Computed values

Within r2SCAN meta-GGA, monoclinic ordered W0.4Mo0.6 (C2/m) (uniaxially strained by -1.5% along [100]) is found to have a computed VBM–CBM gap of 0.00 eV. Within LDA (VWN), hexagonal MoSeTe (P-6m2) (ε = +2.25% along [1-100], all other strain components zero) is found to have a computed VBM–CBM gap of 0.42 eV. Within vdW-DF-cx, Ruddlesden-Popper strontium orthostannate (I4/mmm) ((100) plane strained biaxially by +2%) is found to have a computed VBM–CBM gap of 2.69 eV. In the lab, unstrained Sr2SnO4 (Cmce) shows an optical gap of 4.6 eV (roughly, at an unstated temperature, by optical absorption). monoclinic Hf2N2O (C2/c) was studied in SCAN, where its computed VBM–CBM gap equals 2.45 eV.